Simulation summary

Os₃Al₂Ge₃ (P4̄n2) by r2SCAN => calculated band gap 0.91 eV
M′-samarium orthotantalate by HSE06 (remark: 4f levels left out) => calculated band gap 5.62 eV [measured: SmTaO4 (monoclinic): optical gap 3.68 eV (diffuse reflectance)]
Ac4Ge3 (I-43d) by HSE06 => calculated band gap 0.00 eV
RbHfON (Pbca) by HSE06 => calculated band gap 2.97 eV
Ga₂Ti₂O₇ (I4/m) by HSE06 => calculated band gap 3.76 eV
orthorhombic rhodium monosilicide by r2SCAN => calculated band gap 0.00 eV
rhodium monoboride (F4̄3m) by HSE06+D3 => calculated band gap 0.72 eV
Sr₃Lu₄O₉ (P2/m) by r²SCAN0 => calculated band gap 5.43 eV
NaPa₃O₈ (Pm3̄m) by HSE06 => calculated band gap 4.05 eV
MgZnS₂ (Pmn2₁) by HSE06 => calculated band gap 3.85 eV
AlCr₂V₃O₁₂ (C2/m) by r²SCAN+U => calculated band gap 1.72 eV
GdLuO3 (R-3) by r2SCAN => calculated band gap 4.52 eV
Ag3CrO4 (C2) by HSE06 => calculated band gap 1.37 eV
Ga₄Sb₃As (I4̄2m) by r²SCAN+rVV10 => calculated band gap 0.51 eV [measured: GaAs0.25Sb0.75 (alloy, F-43m): band gap 0.68 eV (polycrystal, 300 K, optical)]
Rb₇BaHfNb₇O₂₄ (R3m) by r2SCAN => calculated band gap 2.86 eV
rock-salt ScAs (Fm-3m), no spin by r2SCAN => calculated band gap 0.00 eV [measured: ScAs (Fm-3m): band gap 0 eV (metallic, no gap)]
AsP (Cmc21) by DD-RSH-CAM with spin-orbit coupling => calculated band gap 0.37 eV [measured: AsP (alloy, Cmce): band gap 0.23 eV (FTIR absorption)]
CdGeTeO₆ (P312) by HSE06 => calculated band gap 3.87 eV
lithium yttrium tetrafluoride (I4₁/a) by DD-r²SCANH with spin-orbit coupling => calculated band gap 13.65 eV [measured: band gap 10.0 eV (scheelite)]
PdPt3Si4S4 (R3) by HSE06 => calculated band gap 1.64 eV
Cs₄Hg₃ZnIn₄Te₁₂ (C2/c) by HSE06 => calculated band gap 1.82 eV
Cs₃NaAg₂Si₃Te₉ (P2₁3) by HSE06 => calculated band gap 2.22 eV
Na₃PdH₅ (P4/mbm) by HSE06 => calculated band gap 3.40 eV
Cu2O (C2/m) by r²SCAN+U => calculated band gap 0.73 eV [measured: Cu2O (Pn-3m): band gap 2.17 eV (300 K, direct)]